Simulation summary

Q: What does r2SCANh give for La4Ti3O12 [P31c] (remark: without LO-TO splitting)?
A: The maximum zone-center phonon frequency (no LO-TO splitting) is 777 cm⁻¹.

Task: estimate the HSEsol result for Ag3HgPO4 [P2].
Answer: atomic volume 14.3 Å³/atom

Task: estimate the r2SCAN+rVV10 result for YCuSi2 [Cmcm].
Answer: compression modulus 116 GPa

Q: What does r2SCAN+rVV10 give for the (20-1) surface of NaAu4Ga2 [P21/c]?
A: The work function is 4.20 eV.

Task: estimate the phonons alone in PBEsol, at 300 K result for ScO [Fm-3m].
Answer: electron MFP at 300 K 2.9 nm

Task: estimate the HSE result for CaCu2SnO4 [C2/m].
Answer: calculated minimum direct energy gap 2.27 eV

Q: What does BSE on r2SCAN give for trifluorosulfonium tetrafluoroborate [Pnma] (element: S)?
A: The BSE depth of the lowest-energy S K-edge XAS peak below the CBM is 7.5 eV and the sulfur K-edge XANES linear dichroic signal is 2.04 Mb.

Q: What does r²SCAN give for rhombohedral lanthanum oxyfluoride?
A: The rigidity modulus is 54 GPa and the Young's modulus (Y) is 140 GPa.

Task: estimate the r²SCAN result for SnN2 [Pa-3].
Answer: rigidity modulus 158 GPa and Young's modulus (Y) 379 GPa

Task: estimate the GGA-PBEsol result for NbRu3RhGa3 [R-3m].
Answer: volumetric mass density 10.59 g/cm³, E_hull (compound itself excluded from the hull) 51 meV atom⁻¹ and D(EF) 0.38 per eV per atom

Q: What does optB86b-vdW give for beta-In2Se3 [R-3m]?
A: The volumetric mass density is 6.10 g/cm³ and the E_hull (compound itself excluded from the hull) is -15 meV atom⁻¹.
Measurements on In2Se3 (P63/mmc) find a density of 5.67 g/cm³.

Q: What does HSE give for DySBr [Pmmn] (remark: 4f levels left out)?
A: The calculated band gap Eg is 3.75 eV.

Q: What does r²SCAN give for half-Heusler MgAgAs?
A: The formation enthalpy is -0.26 eV per atom.

Q: What does r2SCAN+U give for rutile-type silica?
A: The calculated band gap Eg is 6.51 eV.
As measured, it has an optical gap of 8.75 eV (single crystal, 290 K, optical absorption threshold).

Task: estimate the r²SCAN result for Tc9Ni [Amm2].
Answer: ρph(300 K) along the best-conducting direction (r2SCAN) 43.73 μΩ cm, ratio of the largest to the smallest principal resistivity calculated with r2SCAN 1.55, r2SCAN electron-phonon resistivity at 77 K in the Ziman approximation 7.78 μΩ cm, temperature coefficient of the phonon-limited resistivity at 300 K in r2SCAN 0.364 % per K, Drude relaxation time at 300 K (r2SCAN) 4.2 fs and r2SCAN plasma frequency 4.65 eV

Q: What does r2SCAN, for the best-conducting or the mean polarisation give for La4Ti2W7O27 [Cmmm] (wavelength: 633, thickness: 10)?
A: The first plasmon energy Ep (best-conducting or mean polarisation) is 2.17 eV.

Task: estimate the HSE result for RuOs3B4 [P-6m2].
Answer: formation enthalpy -0.36 eV per atom

Q: What does r2SCAN+U give for Pb2CrVO7F [P21]?
A: The calculated band gap Eg is 2.38 eV.

Task: estimate the r2SCAN+D4 result for a (1-10)-oriented surface of (BF3)(SOClF)(CF4)2 [P1].
Answer: surface energy per unit area 0.07 J/m2

Task: estimate the r2SCAN+rVV10 result for Li2MgSnSe4 [I-4m2].
Answer: magnetic moment per atom 0.00 μ_B/atom

Q: What does r2SCAN+rVV10 give for rubidium niobate [P4mm]?
A: The atomic volume is 13.6 Å³/atom.
Measurements on RbNbO3 (P-1) find a volume of 17.27 Å³/atom (diffraction).

Task: estimate the r²SCAN result for ordered LaHf0.5Ti0.5O2N [P21].
Answer: magnetic moment per atom 0.00 μ_B/atom

Task: estimate the r²SCAN result for Tl4(TeO3)3 [P31].
Answer: rigidity modulus 10 GPa and Young's modulus (Y) 25 GPa

Task: estimate the phonons at Γ and the response to a field (r2SCAN) result for Se8S [C2] (temperature: 600, bands: hse06, carriers: holes, doping: 19).
Answer: zero-frequency dielectric constant ε(0) given to AMSET 8.2 and effective POP energy 11 meV

Task: estimate the HSE result for In2SnTe2Se2 [P-3m1].
Answer: calculated minimum direct energy gap 1.33 eV

Task: estimate the r2SCAN+U result for NaAg3Bi2Ni4V6O24 [P-1].
Answer: magnetic moment per atom 0.00 μ_B/atom

Q: What does r²SCAN give for MnPtGe [Pnma]?
A: The formation enthalpy is -0.48 eV per atom.

Task: estimate the r²SCAN result for LiBeSc2Ti4N7 [R3m].
Answer: rigidity modulus 175 GPa and Young's modulus (Y) 426 GPa

Q: What does HSE06 with spin-orbit coupling where it matters, at 300 K give for CdGaF5 [C2/c] (carriers: electrons)?
A: The m*_DOS,e (HSE06) is 0.46 m_0.

Task: estimate the r²SCAN result for Ge2Mo2N5 [R3m].
Answer: rigidity modulus 79 GPa and Young's modulus (Y) 190 GPa

Task: estimate the HSE06+D3 result for SnSbSe2F [P21/m].
Answer: magnetic moment per atom 0.00 μ_B/atom

Task: estimate the r²SCAN result for the (20-1) surface of ZnGa5Al6Nb3O24 [Cm] (remark: may be polar).
Answer: surface energy per unit area 1.34 J/m2